We ran DFT (LDA) on rhombohedral Co1 Ni1 Si2 V2 [R3m] and found that its net magnetization is 0.00 μB per atom. We ran DFT-PBEsol on tetragonal As1 Cu2 Mn2 Pb1 [P4mm] and found that its net magnetization is 1.29 μB per atom. We ran DFT-PBE on tetragonal Cu1 Fe1 O1 S1 [P4/nmm] and found that its net magnetization is 1.02 μB per atom. When hexagonal Mn2 O9 Se3 [P63/m] is calculated with DFT-r2SCAN, the net magnetization is 0.57 μB per atom. We ran PBE+U on TiBiFe2O6 [R3] and found that its net magnetization is 0.10 μB per atom. When unstrained NiFe (alloy, Fm-3m) is measured, the saturation moment per atom is 1.64 μB (magnetic induction). When L10 NiFe (+1.5% strain along the [001] axis, no transverse cell relaxation) is calculated with DFT-PBE, the net magnetization is 1.64 μB per atom. When monoclinic Fe3 Mn1 Ni1 Pt3 [P2/m] is calculated with revTPSS, the net magnetization is 1.76 μB per atom. When rhombohedral Fe1 Pd4 [R-3m] is calculated with PBE+rVV10L, the net magnetization is 0.82 μB per atom. We ran BLYP on tetragonal Co1 Fe2 Ni1 [P4/mmm] and found that its net magnetization is 1.83 μB per atom. When hexagonal Ag3 La1 Mn2 [P6/mmm] is calculated with DFT-PBE, the net magnetization is 1.29 μB per atom. We ran DFT-PBE on cubic B6 Ni20 Sc3 [Fm-3m] and found that its net magnetization is 0.00 μB per atom. When monoclinic Cs2 Fe1 Ga1 S4 [C2] (+3% (001) biaxial strain) is calculated with WC, the net magnetization is 0.00 μB per atom.